Calculated properties

| formula | space group | case | functional | remark | result | experiment |
|---|---|---|---|---|---|---|
| Sc3InN4 | Cmmm | Y substituting for Sc (site 3 of 3), 1 in 12 | r2SCAN | - | unit-cell parameter a 6.454 Å; cell length b 12.94 Å; unit-cell parameter c 4.569 Å; ⟨dNN⟩ (dopant site, 6-fold coordination) 2.355 Å; relative change in volume per atom 1.801 % | - |
| tetragonal MgSc2InN | P4/mmm, tetragonal | neutral vacant In site (Va_{In}), 30-atom supercell, elemental reference states | r2SCAN+D3(BJ) | - | ΔEf 3.75 eV | - |
| trigonal In2GaAl3As6 | P3m1, trigonal | neutral vacant Al site (Va_{Al}) (site 1 of 3), 36-atom supercell, elemental reference states | mBEEF | doubtful: it includes the strain energy of another functional's geometry | ΔEf 3.46 eV | - |
| tetragonal CaAg4P2 | P4_2/mnm, tetragonal | - | r2SCAN | - | unit-cell parameter a 7.922 Å; unit-cell parameter c 4.164 Å; density ρ 6.781 g/cm³; average distance from each atom to its closest neighbor 2.628 Å; average distance d_avg from Ag to the 9 nearest atoms 2.825 Å | - |
| tetragonal Ca2Ag | I4/mmm, tetragonal | (100) slab, film thickness 9.2 Å | r2SCAN | - | work function 3.12 eV | - |
| tetragonal TiCo2Al2 | I4mm, tetragonal | (110) slab, film thickness 11.9 Å | HSE06 | - | work function 4.54 eV | - |
| In5Ga3Se5S3 | P3m1 | P substituting for S (site 1 of 3), 1 in 9 | HSE06+D3(BJ) | doubtful | total magnetization of the cell 1 μB | - |
| rhombohedral PtNi3 | R-3m, rhombohedral | (10-10) slab, film thickness 6.8 Å | HSE06 | doubtful: it includes the strain energy of another functional's geometry | surface formation energy 1.79 J m-2 | - |
| Sr6LiMgIn4 | C2/m | - | PBEsol | - | E_f -0.33 eV atom⁻¹ | - |
| monoclinic ordered Ga0.25Al0.75P0.5Sb0.5 | Cm, monoclinic | Te replacing Sb (Te_{Sb}) (site 2 of 2), 1/12 substitution | PBEsol | doubtful | substitutional energy -0.01 eV | - |
| Ti2V2C3 | C2/m | (001) surface, 4.9 Å film | HSE12s | doubtful: it includes the strain energy of another functional's geometry | surface formation energy 2.72 J m-2 | - |
| monoclinic Sn3Ge4Si5 | Pm, monoclinic | - | r2SCANh | - | calculated maximum bandgap in the neighbourhood of the Fermi energy 0.492 eV; calculated E_LUMO − E_HOMO 0.492 eV | - |
| tetragonal ordered Hf0.5Zr0.5NbSi | I4mm, tetragonal | - | PBEsol | - | lowest optical phonon frequency at Γ (imaginary shown as negative) 113.7 1/cm | - |
| tetragonal BaAg4Sb2 | P4_2/mnm, tetragonal | (100) slab, film thickness 12.7 Å | r2SCAN+SOC | doubtful: it includes the strain energy of another functional's geometry | surface formation energy 0.54 J m-2 | - |
| Zr3RuO | - | slab cut parallel to the (110) plane, ~9 Å thick, indexed on the ordered crystal's axes | HSE06 | - | calculated bandgap 0.00 eV | - |
| Zr2TiSe6 | - | neutral vacant Se site (Va_{Se}) in a sheet, 36-atom host supercell | HSE06 | - | work function 4.95 eV | - |
| tetragonal TiRh2Sn | I4/mmm, tetragonal | - | HSE06 | doubtful: it includes the strain energy of another functional's geometry | E_f -0.98 eV atom⁻¹ | - |
| hexagonal YNi3Si2 | P6_3/mmc, hexagonal | La replacing Y (La_{Y}), La doping level: 16.7% | PBEsol | doubtful: differences from other cells or methods may come from unequal k-meshes, smearings or other settings | electronic DOS in a window of about ±0.4 eV centered on the Fermi energy 0.597 states/eV per atom | - |
| hexagonal ZnSe | - | Mo replacing Zn (Mo_{Zn}), 1/18 substitution | B1WC | doubtful: a missing or small moment may come from starting with too little spin, or none | calculated maximum bandgap in the neighbourhood of the Fermi energy 1.463 eV; calculated E_LUMO − E_HOMO 0.951 eV; total magnetization of the cell 0.000 μB; maximum spin magnetic moment on a single atom 0.001 μB | undoped ZnSe (wurtzite, P63mc): band gap 2.8 eV (300 K, direct) |
| tetragonal ZrS | P4/nmm, tetragonal | (100) slab, film thickness 12.5 Å | PBEsol | - | calculated bandgap 0.00 eV | bulk ZrS (NaCl type, Fm-3m): band gap 0 eV (a metal, no gap) |
| cubic BaMgGe | P2_13, cubic | - | HSE06 | - | mean atomic volume 32.1 Å^3/atom | BaMgGe (P4/nmm): volume 28.42 Å³/atom (diffraction) |
| Hf3MnN | Cmcm | neutral Hf vacancy (site 1 of 2), 30-atom cell | PBEsol | - | electronic DOS in a window of about ±0.4 eV centered on the Fermi energy 0.816 states/eV per atom; spin polarization near EF -2.36 %; total magnetization of the cell 1.472 μB; maximum spin magnetic moment on a single atom 0.951 μB | - |
| monoclinic Al2S2Se | C2/m, monoclinic | free-standing 2D crystal, 2L | r2SCAN+D4 | - | calculated bandgap 2.67 eV | - |
| TiHf4NbC6 | P3m1 | P substituting for C (site 1 of 6), 1 in 24 | r2SCAN-L | doubtful | electronic DOS in a window of about ±0.4 eV centered on the Fermi energy 0.196 states/eV per atom | - |